PBEsol gives copper cobalt tin sulfide (Cu2CoSnS4) (space group Fmm2) a volume per atom of 18.7 Å³ per atom. As measured, Cu2CoSnS4 (I-42m) has a volume of 19.63 Å³/atom (diffraction).
PET-OMat-S (machine-learned potential) predicts that a two-dimensional crystal of platinum diselenide (PtSe2) (uniaxially strained in-plane by +2.4%, normal to a shortest lattice vector) has a strain-induced change in total energy of 4.325 meV atom⁻¹ and a 2D uniaxial stress σ (positive in tension) of 1.454 N/m.